GGA-PBEsol run on FePt2 (space group I4_1/amd, tetragonal), ferromagnetic (110) planes stacked antiferromagnetically finished: computed band-gap energy = 0.00 eV
SCAN run on Pt8AgAu (space group P2/m, monoclinic) finished: average DOS within approximately ±0.2 eV of the Fermi level = 1.263 states/eV per atom
optPBE-vdW run on PbCdF4 (space group P4/mmm) finished: average volume per atom = 15.7 Å³/atom
r²SCAN run on BaMgCu (space group P4/nmm, tetragonal), (001) biaxial strain, ε = -1% (remark: doubtful) finished: E_strain = 0.588 meV per atom
r²SCAN run on NbPd2 (space group Immm, orthorhombic) finished: average volume per atom = 15.6 Å³/atom
HSE run on Rb3RhO4 (space group I4/mmm), -3% uniaxial strain along [100] finished: net spin moment = 0.25 μB per atom
GGA-PBEsol run on scandium phosphide (ScP) (space group P6_3/mmc, hexagonal) finished: bulk elastic modulus = 102 GPa
HSE06+D3(BJ) run on C18H8N4O2 (space group C2/m, monoclinic), uniaxial strain ∥ [100]: -2% (remark: doubtful) finished: hole effective mass (harmonic mean over directions) = 2.063 m_e
r²SCAN run on Ca6AlFeO2 (space group Fm-3m) (remark: doubtful) finished: average DOS within approximately ±0.2 eV of the Fermi level = 1.141 states/eV per atom, spin polarization near the Fermi level = -52.06 %
r²SCAN run on BaCuSnF6 (space group C2) finished: net spin moment = 0.11 μB per atom
DD-RSH-CAM run on ordered AlP0.5As0.5 (space group R3m, rhombohedral) finished: computed band-gap energy = 2.13 eV
MACE-MPA-0 (machine-learned potential) run on Ba2PdS (space group R-3m, rhombohedral) finished: C44 = 16.87 GPa, Poisson's ratio (Hill) = 0.288, aggregate compressional wave velocity VP = 3.117 km s⁻¹, vt (polycrystal) = 1.700 km s⁻¹, θD from the mean sound velocity = 172.9 K
SOGGA11 run on AgCoI4 (space group C2) finished: max. atomic spin moment ms = 2.274 Bohr magnetons
DFT-LDA run on Ta2Sn3S2Se8 (space group P3m1, trigonal) (remark: doubtful: it includes the strain energy of another functional's geometry) finished: E_f = -0.52 eV per atom
GGA-PBEsol run on CrAu4 (space group I4/m, tetragonal), 120-degree spiral spin configuration finished: average DOS within approximately ±0.4 eV of the Fermi level = 0.481 states/eV per atom, max. atomic spin moment ms = 3.444 Bohr magnetons, energy relative to the ferromagnetically initialized state = -32.53 meV per Cr atom; vs measured: CrAu4 (Au4X structure, I4/m): ordered moment 3.2 μB (for Cr, literature magnetic measurement)
PBE0 run on CdHgSSe (space group I-4m2) finished: computed band-gap energy = 1.48 eV
PET-MAD-S 1.6+D3(BJ) (machine-learned potential) run on Cs2PbHgCl6 (space group Fm-3m) finished: average volume per atom = 32.5 Å³/atom
r²SCAN run on PtPd4Ag3Au (space group Imm2, orthorhombic) finished: cell parameter a = 3.935 Å, lattice constant b = 8.534 Å, unit-cell edge length c = 8.556 Å, crystal density = 13.19 g cm⁻³, average nearest-neighbour interatomic distance = 2.800 Å, distance from silver to the closest atom in its first coordination shell = 2.803 Å
GGA-PBEsol run on LaYAl2O6 (space group Imm2, orthorhombic) finished: average volume per atom = 10.5 Å³/atom
rev-vdW-DF2 run on 2H-niobium disulfide, uniaxial strain ∥ [11-20]: -2% finished: computed band-gap energy = 0.00 eV; vs measured: unstrained NbS2 (P63/mmc): band gap 0 eV (a metal, no gap)
HSE run on LiNbO3-type zinc metastannate (space group R3c, rhombohedral), (11-20) biaxial strain, ε = -0.75% finished: effective mass of electrons = 0.24 m_e
BLYP run on H4MnAs3NS6 (space group R3, rhombohedral), (0001) biaxial strain, ε = +2.25% finished: computed band-gap energy = 1.42 eV; vs measured: unstrained H4MnAs3NS6 (R3): band gap 2.08 eV (optical absorption edge)
GGA-PBEsol run on Hf4CrC2N3 (space group I4mm, tetragonal) (remark: not the ground state) finished: E_f = -1.25 eV per atom
r²SCAN run on HfAuSiAs (space group P4/nmm) finished: average volume per atom = 17.9 Å³/atom